Computed values

half-Heusler PtHfGe in F-43m / PET-OMAD-S (machine-learned potential) / average volume per atom: 19.0 Å^3/atom
beta-Li3Sb, -0.5% [111] uniaxial strain / vdW-DF-cx / average volume per atom: 17.8 Å^3/atom [measured: unstrained Li3Sb (Fm-3m): volume = 17.64 Å³/atom (diffraction)]
BeNa2O2 in I4/mmm / SevenNet-l3i5 (machine-learned potential) / average volume per atom: 13.1 Å^3/atom [measured: BeNa2O2 (P21): volume = 11.89 Å³/atom (diffraction)]
alpha-Mg / PBE / average volume per atom: 22.9 Å^3/atom [measured: volume = 23.79 Å³/atom (diffraction)]
cubic ReO3 in Pm-3m, 5 GPa / MACE-MPA-0 (machine-learned potential) / average volume per atom: 13.3 Å^3/atom [measured: ReO3 (Pm-3m) at ambient pressure: volume = 13.02 Å³/atom (diffraction)]
gamma-VH2 in Fm-3m / vdW-DF-cx / average volume per atom: 6.1 Å^3/atom [measured: volume = 6.49 Å³/atom (diffraction)]
B1 TiC, 3 GPa / PBEsol / average volume per atom: 9.8 Å^3/atom [measured: TiC (Fm-3m) at ambient pressure: volume = 10.13 Å³/atom (diffraction)]
Nb2C in P-3m1 / revPBE / average volume per atom: 14.3 Å^3/atom
NaCl-type ScSb / PBEsol / average volume per atom: 24.4 Å^3/atom [measured: volume = 25.05 Å³/atom (diffraction)]
NaCl-type ScS / LDA / average volume per atom: 16.7 Å^3/atom [measured: volume = 17.23 Å³/atom (diffraction)]
Mo in Im-3m, +2% uniaxial strain along [111] / PBEsol / average volume per atom: 15.4 Å^3/atom [measured: unstrained Mo (Im-3m): volume = 15.58 Å³/atom (diffraction)]
Pb2SnLa in P4/mmm / PBEsol / average volume per atom: 28.3 Å^3/atom
calcite-type ScBO3 / PBE / average volume per atom: 10.3 Å^3/atom [measured: volume = 9.93 Å³/atom (diffraction)]
CaKF3 in Pm-3m / PBEsol / average volume per atom: 17.2 Å^3/atom
BN in F-43m, +1.5% biaxial strain in the (001) plane / PET-OMat-S+D3(BJ) (machine-learned potential) / average volume per atom: 6.0 Å^3/atom [measured: unstrained BN (F-43m): volume = 5.91 Å³/atom (diffraction)]
Pb2STe in R-3m / r2SCAN / average volume per atom: 30.5 Å^3/atom